Computed values

compound, symmetry, system, theory, result, experiment
Ni3Rh2Pt4Ag2, "R-3m, No. 166", -, r²SCAN, E_form 0.0 eV atom⁻¹, -
Ti7MoN8, "Cmmm, No. 65", -, r²SCAN, density ρ 5.90 g/cm3; cohesive energy per atom 6.53 eV atom⁻¹; electronic DOS g(EF) 0.378 per eV per atom, -
LaAlO3 (lanthanum aluminate), "I4/mcm, No. 140", (100) surface plane, r²SCAN, valence band maximum below the vacuum level 6.4 eV, -
Ga7AlP8, "F-43m, No. 216", -, r²SCAN+rVV10, bulk modulus K 90 GPa, -
ilmenite-type ZnGeO3, R-3, -, HSE06, calculated direct band gap 4.68 eV; calculated band gap with SOC 4.49 eV, -
BaRuGe, P4/nmm, -, r²SCAN+rVV10, bulk modulus K 32 GPa, -
BeGaSiBN4, "I-4, No. 82", -, r²SCAN, calculated VBM–CBM gap 4.1 eV, -
(001)-oriented Hf2Sb surface, "C2/m, No. 12", -, r²SCAN, electron work function 4.0 eV, -
TiV2Tc2Co, Cmmm, -, r²SCAN, bulk modulus K 226 GPa, -
Ac2Si2S7, "P21/c, No. 14", "neutral silicon-site vacancy, Si-rich", r²SCAN, defect formation enthalpy ΔHf 3.8 eV, -
SnHPO3 (tin(II) phosphite), "P-3, No. 147", -, r²SCAN, atomic volume 18 Å^3/atom, "SnHPO3 (Cc): volume = 14.62 Å³/atom (295 K, diffraction)"
LiHg2GaS4, Pmn21, -, r²SCAN, E_form -0.7 eV atom⁻¹, -